Simulation summary

Nd$_{3}$Tl (Pm-3m) by DFT (PBE) -> density 8.520 g/cm³, mean distance to the nearest neighbour 3.528 Å, lattice constant a 4.989 Å, mean distance from the Nd site to its 12 nearest neighbours 3.528 Å [expt.: a = 4.934 Å (diffraction)]
Ca$_{2}$Ir$_{2}$O$_{5}$ (Pbam) by DFT (r2SCAN) -> density 8.632 g/cm³, mean distance to the nearest neighbour 2.056 Å, lattice constant a 5.155 Å, lattice constant b 10.35 Å, lattice constant c 3.928 Å, mean distance from the Ir site to its 5 nearest neighbours 2.042 Å
L21 Co$_{2}$MnGa, +1.5% axial strain in the [110] direction by DFT (PBEsol) -> density 8.957 g/cm³, mean distance to the nearest neighbour 2.435 Å, shortest distance from Co to its first shell of neighbours 2.434 Å, longest distance from Co to its first shell of neighbours 2.455 Å, mean transverse strain -0.439 %
CsKAgBiBr6 (F-43m), +0.75% biaxial strain in the (110) plane by DFT (PBEsol) -> density 4.603 g/cm³, mean distance to the nearest neighbour 2.990 Å, shortest distance from K to its first shell of neighbours 3.912 Å, longest distance from K to its first shell of neighbours 3.973 Å, strain normal to the (110) plane -0.806 %
CaTiNP (R3m) by DFT (PBE) -> density 3.661 g/cm³, mean distance to the nearest neighbour 2.338 Å, lattice constant a 3.337 Å, lattice constant c 18.76 Å, mean distance from the Ti site to its 3 nearest neighbours 2.184 Å
copper (Cu) (Fm-3m) by DFT (LDA) -> density 9.646 g/cm³, mean distance to the nearest neighbour 2.492 Å, lattice constant a 3.524 Å, mean distance from the Cu site to its 12 nearest neighbours 2.492 Å [expt.: density 8.94 g/cm³ (fcc), a = 3.61 Å (fcc, 298 K)]
VReS3Se (P3m1) by PBE+D3(BJ) -> density 6.751 g/cm³, mean distance to the nearest neighbour 2.382 Å, lattice constant a 3.170 Å, lattice constant c 23.30 Å, mean distance from the V site to its 6 nearest neighbours 2.366 Å
NbAl$_{2}$ (I4/mmm) by DFT (PBEsol) -> density 5.032 g/cm³, mean distance to the nearest neighbour 2.736 Å, lattice constant a 3.093 Å, lattice constant c 10.13 Å, mean distance from the Nb site to its 14 nearest neighbours 2.954 Å